Compound  Space group  Case  Method  Result  expt.
rhombohedral C2HfSi  #160  -2% strain applied along the [0001] axis  r2SCAN meta-GGA  lattice parameter a 3.317 Å; c-axis lattice parameter 16.34 Å; density ρ 7.379 g/cm3; average distance from each atom to its closest neighbor 1.953 Å; shortest center-to-vertex distance in the Hf coordination polyhedron 2.090 Å; d_max from Hf to its first coordination shell 2.181 Å  -
rhombohedral AlInO3  #160  biaxial ε_∥ = -2.4%, (0001) plane  DFT (PBEsol)  lattice parameter a 3.165 Å; c-axis lattice parameter 18.28 Å; density ρ 5.964 g/cm3; average distance from each atom to its closest neighbor 1.924 Å; shortest center-to-vertex distance in the In coordination polyhedron 2.145 Å; d_max from In to its first coordination shell 2.158 Å  -
Ga3PAs2  I-4m2  -  DFT (PBEsol)  lattice parameter a 3.950 Å; c-axis lattice parameter 16.76 Å; density ρ 4.951 g/cm3; average distance from each atom to its closest neighbor 2.409 Å  -
body-centered cubic Mo  -  -  DFT (PBEsol)  lattice parameter a 3.130 Å; density ρ 10.39 g/cm3; average distance from each atom to its closest neighbor 2.711 Å  a = 3.14 Å, density 10240 kg/m³
rhombohedral CCaN2  #166  biaxial ε_∥ = +1.6%, (0001) plane  r2SCAN meta-GGA  lattice parameter a 3.748 Å; c-axis lattice parameter 14.71 Å; density ρ 2.231 g/cm3; average distance from each atom to its closest neighbor 1.544 Å; shortest center-to-vertex distance in the Ca coordination polyhedron 2.484 Å; d_max from Ca to its first coordination shell 2.484 Å  unstrained CCaN2 (R-3m): a = 3.701, c = 14.714 Å (diffraction); unstrained CCaN2 (trigonal, R-3m): density 2.29 g/cm³ (293 K)
rhombohedral AsB2Sb  #160  -  DFT (PBEsol)  lattice parameter a 3.546 Å; c-axis lattice parameter 17.41 Å; density ρ 5.738 g/cm3; average distance from each atom to its closest neighbor 2.116 Å; shortest center-to-vertex distance in the As coordination polyhedron 2.055 Å; d_max from As to its first coordination shell 2.149 Å  -
AlBP2  R3m  +2% uniaxial strain along [11-20]  DFT (PBEsol)  lattice parameter a 3.513 Å; c-axis lattice parameter 17.82 Å; density ρ 2.578 g/cm3; average distance from each atom to its closest neighbor 2.077 Å; shortest center-to-vertex distance in the B coordination polyhedron 1.966 Å; d_max from B to its first coordination shell 2.139 Å  -
tetragonal NaSbZn  #129  -  DFT (PBEsol)  lattice parameter a 4.397 Å; c-axis lattice parameter 7.398 Å; density ρ 4.879 g/cm3; average distance from each atom to its closest neighbor 2.903 Å  a = 4.42, c = 7.478 Å (tetragonal PbClF (Cu2Sb) type, single crystal, 173 K, single-crystal X-ray diffraction)
InTe  Fm-3m  -3% biaxial strain in the (111) plane  DFT (PBEsol)  lattice parameter a 6.106 Å; density ρ 7.091 g/cm3; average distance from each atom to its closest neighbor 3.053 Å; shortest center-to-vertex distance in the In coordination polyhedron 3.053 Å; d_max from In to its first coordination shell 3.053 Å; out-of-plane strain normal to (111) 3.312 %  InTe (NaCl type, Fm-3m): a = 6.154 Å (metastable, retained from high pressure, X-ray powder diffraction); unstrained InTe (I4/mcm): density 6.29 g/cm³ (298 K)
orthorhombic CuPt  #59  -  DFT (PBEsol)  lattice parameter a 2.688 Å; cell length b 3.761 Å; c-axis lattice parameter 5.292 Å; density ρ 16.06 g/cm3; average distance from each atom to its closest neighbor 2.558 Å  CuPt (hongshiite, R-3m): density 15.63 g/cm³
NaZnAs  P4/nmm  -  DFT (PBEsol)  lattice parameter a 4.123 Å; c-axis lattice parameter 7.042 Å; density ρ 4.530 g/cm3; average distance from each atom to its closest neighbor 2.725 Å; shortest center-to-vertex distance in the As coordination polyhedron 2.569 Å; d_max from As to its first coordination shell 2.569 Å  a = 4.176, c = 7.088 Å (C38)
antifluorite Li2Se  #225  -  DFT (PBEsol)  lattice parameter a 5.947 Å; density ρ 2.932 g/cm3; average distance from each atom to its closest neighbor 2.575 Å  a = 6.01 Å (cF12), density 2.91 g/cm³
cubic LuPd2Sn  #225  -  DFT (PBEsol)  lattice parameter a 6.622 Å; density ρ 11.59 g/cm3; average distance from each atom to its closest neighbor 2.867 Å  a = 6.644 Å (powder X-ray diffraction)
otavite (CdCO3)  R-3c  at 6 GPa  DFT (PBEsol)  lattice parameter a 4.933 Å; c-axis lattice parameter 15.46 Å; density ρ 5.271 g/cm3; average distance from each atom to its closest neighbor 1.482 Å; shortest center-to-vertex distance in the Cd coordination polyhedron 2.253 Å; d_max from Cd to its first coordination shell 2.253 Å  CdCO3 (calcite type (otavite), R-3c) at ambient pressure: a = 4.92, c = 16.298 Å (299 K, X-ray diffraction); CdCO3 (otavite, R-3c) at ambient pressure: density 5.03 g/cm³ (calculated from X-ray cell)
B4 OZn  -  biaxial ε_∥ = -0.8%, (0001) plane  DFT (PBEsol)  lattice parameter a 3.212 Å; c-axis lattice parameter 5.268 Å; density ρ 5.743 g/cm3; average distance from each atom to its closest neighbor 1.968 Å; shortest center-to-vertex distance in the O coordination polyhedron 1.968 Å; d_max from O to its first coordination shell 1.974 Å  unstrained OZn (hexagonal, P63mc): density 5606 kg/m³, or 5.606 g/cm³ (293 K); unstrained OZn (zincite, P63mc): a = 3.25, c = 5.19 Å
wurtzite BP  #186  biaxial ε_∥ = +2.4%, (11-20) plane  DFT (PBEsol)  lattice parameter a 3.233 Å; c-axis lattice parameter 5.401 Å; density ρ 2.879 g/cm3; average distance from each atom to its closest neighbor 1.968 Å; shortest center-to-vertex distance in the B coordination polyhedron 1.968 Å; d_max from B to its first coordination shell 2.017 Å  unstrained BP (sphalerite, F-43m): density 2.97 g/cm³ (theoretical (X-ray) density)
rutile O2Sn  -  biaxial ε_∥ = +1.5%, (001) plane  DFT (PBEsol)  lattice parameter a 4.847 Å; c-axis lattice parameter 3.189 Å; density ρ 6.681 g/cm3; average distance from each atom to its closest neighbor 2.074 Å; shortest center-to-vertex distance in the Sn coordination polyhedron 2.074 Å; d_max from Sn to its first coordination shell 2.101 Å  unstrained O2Sn (rutile, P42/mnm): a = 4.738, c = 3.188 Å (299 K, X-ray diffraction); unstrained O2Sn (tetragonal, P42/mnm): density 6950 kg/m³ (293 K)
cubic NiSbTi  #216  -  DFT (PBEsol)  lattice parameter a 5.874 Å; density ρ 7.483 g/cm3; average distance from each atom to its closest neighbor 2.543 Å  a = 5.878 Å (diffraction)
cubic Rb2S  -  -  DFT (PBEsol)  lattice parameter a 7.644 Å; density ρ 3.018 g/cm3; average distance from each atom to its closest neighbor 3.310 Å; shortest center-to-vertex distance in the S coordination polyhedron 3.310 Å; d_max from S to its first coordination shell 3.310 Å  a = 7.67 Å (C1 (fluorite type)), density 2.91 g/cm³ (293 K)
HfZrN2  P4/nmm  -  r2SCAN meta-GGA  lattice parameter a 3.223 Å; c-axis lattice parameter 9.109 Å; density ρ 10.45 g/cm3; average distance from each atom to its closest neighbor 2.248 Å  -
trigonal AlHSiSr  #156  biaxial ε_∥ = -2.25%, (0001) plane  DFT (PBEsol)  lattice parameter a 4.109 Å; c-axis lattice parameter 4.880 Å; density ρ 3.344 g/cm3; average distance from each atom to its closest neighbor 2.088 Å; shortest center-to-vertex distance in the Al coordination polyhedron 1.758 Å; d_max from Al to its first coordination shell 1.758 Å  unstrained AlHSiSr (P3m1): a = 4.214, c = 4.952 Å (powder)
hexagonal La2O3  P-3m1  -1.2% biaxial strain in the (0001) plane  DFT (PBEsol)  lattice parameter a 3.858 Å; c-axis lattice parameter 6.129 Å; density ρ 6.849 g/cm3; average distance from each atom to its closest neighbor 2.400 Å; shortest center-to-vertex distance in the O coordination polyhedron 2.328 Å; d_max from O to its first coordination shell 2.689 Å  unstrained La2O3 (P-3m1): a = 3.93, c = 6.139 Å (powder X-ray diffraction); unstrained La2O3 (hexagonal La2O3 type, P-3m1): density 6.57 g/cm³ (X-ray density from lattice constants, X-ray diffraction)
trigonal GeSi  #156  -  DFT (PBEsol)  lattice parameter a 3.920 Å; c-axis lattice parameter 9.585 Å; density ρ 3.933 g/cm3; average distance from each atom to its closest neighbor 2.380 Å  -
rock-salt RbCl  Fm-3m  -  DFT (PBEsol)  lattice parameter a 6.542 Å; density ρ 2.869 g/cm3; average distance from each atom to its closest neighbor 3.271 Å; shortest center-to-vertex distance in the Rb coordination polyhedron 3.271 Å; d_max from Rb to its first coordination shell 3.271 Å  a = 6.54 Å (rock salt, 298 K), density 2800 kg/m³ (cubic, 298 K)